Simulation summary

[r2SCAN] rhombohedral LiScSnPbO₆ (space group R3): E_f = -2.1 eV atom⁻¹
[TASK] rhombohedral In₃Al₂As₃P₂ (space group R3m): calculated band gap E_g = 1.7 eV
[r2SCAN+D3(BJ)] monoclinic ZrSe₃ (space group P2₁/m), uniaxial [010] strain of -1%: lowest zone-center optical phonon frequency (negative if imaginary) = 49.18 1/cm
[PBEsol] AgCu2PS4 (space group Pmn21), +2.4% uniaxial strain along [010] (remark: without LO-TO splitting): highest phonon wavenumber at q = 0 (without LO–TO splitting) = 489 1/cm
[HSE06] FeAuF6 (space group R-3): highest spin magnetic moment among all atomic sites = 4.190 μ_B
[LDA] triclinic GaBrI₂ (space group P1̄): cell volume per atom = 34 Å3/atom
[MACE-MPA-0 (machine-learned potential)] tetragonal Hf₄AlPb (space group I422) (remark: without LO-TO splitting): highest phonon wavenumber at q = 0 (without LO–TO splitting) = 267 1/cm
[r2SCAN] monoclinic HfO2 (space group P21/c), +1.12% shear strain between [001] and [010]: lowest zone-center optical phonon frequency (negative if imaginary) = 112.5 1/cm, ⟨ε_∞⟩ = 4.541, direction-averaged n(0) = 2.131; vs experiment: HfO2 (monoclinic, P21/c): refractive index 2.01 (film, at 550 nm, spectroscopic ellipsometry); unstrained HfO2 (phase not stated): electronic permittivity 4 (refractive index squared)
[r2SCAN+rVV10] In2S2Te (space group R3m) (remark: without LO-TO splitting): highest phonon wavenumber at q = 0 (without LO–TO splitting) = 266 1/cm
[WC] CaPtLi2 (space group P4/mmm) (remark: doubtful): average Fermi velocity = 5.066 10⁵ m/s
[HSE06] Pb6S5Se (space group P-3m1) (remark: without LO-TO splitting): highest phonon wavenumber at q = 0 (without LO–TO splitting) = 236 1/cm
[LAK] tetragonal ordered Mg₀.₅Zn₀.₅S (space group P4̄m2) (remark: doubtful: it includes the strain energy of another functional's geometry): E_f = -1.4 eV atom⁻¹
[PBEsol] orthorhombic ordered ZnS₀.₄Se₀.₆ (space group Imm2), uniaxial [010] strain of -2.4% (remark: without LO-TO splitting): highest phonon wavenumber at q = 0 (without LO–TO splitting) = 332 1/cm
[HSE06] orthorhombic Cs₂AuCl (space group Cmcm): cell volume per atom = 44 Å3/atom
[r2SCAN] Ti3Mn (space group Immm), at 1.5 GPa: lowest zone-center optical phonon frequency (negative if imaginary) = 89.77 1/cm
[LDA] rhombohedral Y₂GeC (space group R3̄m), fixed Y₂SnC cell: density of states within about 0.2 eV of the Fermi energy = 0.330 states/eV per atom, average Fermi velocity = 5.457 10⁵ m/s
[BEEF-vdW] cubic Hf₃Rh (space group Fm3̄m), fixed Nb₃Rh cell: density of states within about 0.2 eV of the Fermi energy = 1.120 states/eV per atom, average Fermi velocity = 4.149 10⁵ m/s
[TASK] rhombohedral MgCdHg₃S₅ (space group R3m): average electron effective mass = 0.14 m_e
[PBEsol] tetragonal MgIrZn₂ (space group P4/mmm): elastic-constant Debye temperature T_D = 323.1 K
[HSE06] tetragonal TlInSeBr₆ (space group I4̄): calculated E_g^dir = 2.416 eV
[r2SCAN] orthorhombic Ta₂NbRuN₄ (space group Pmm2): density of states within about 0.2 eV of the Fermi energy = 0.414 states/eV per atom
[LDA] γ-MoC, (101̄0) in-plane biaxial strain of +3%: lowest zone-center optical phonon frequency (negative if imaginary) = 476.7 1/cm
[r2SCAN] hexagonal Na₃Sr₃AsSb₂ (space group P6̄2m), under 3 GPa pressure (remark: without LO-TO splitting): highest phonon wavenumber at q = 0 (without LO–TO splitting) = 223 1/cm
[PET-MAD-S 1.6 (machine-learned potential)] SrCa2SSe2 (space group Immm), -2.4% biaxial strain in the (001) plane: cell volume per atom = 26 Å3/atom
[PBEsol] Cd2Zn3S3Te2 (space group R3m): cell volume per atom = 25 Å3/atom
[r2SCAN+rVV10] RhCu2 (space group I4/mmm): cell volume per atom = 12 Å3/atom
[LDA] rhombohedral MgBiO₃ (space group R3̄), (101̄0) in-plane biaxial strain of +1%: calculated band gap E_g = 0.6 eV
[OFR2] cubic SrCd₃O₄ (space group Pm3̄m): cell volume per atom = 14 Å3/atom
[PBE0] hexagonal LaYO₃ (space group P6̄m2): calculated band gap E_g = 3.9 eV
[r2SCAN] tetragonal ordered Mg₀.₄Hg₀.₆O (space group I4/mmm): cell volume per atom = 13 Å3/atom
[r2SCAN] MgPd3Au2 (space group P-3m1): cell volume per atom = 16 Å3/atom
[rev-vdW-DF2] orthorhombic ordered Hf₁.₅Ti₀.₅Ge (space group Fmm2): calculated band gap E_g = 0.0 eV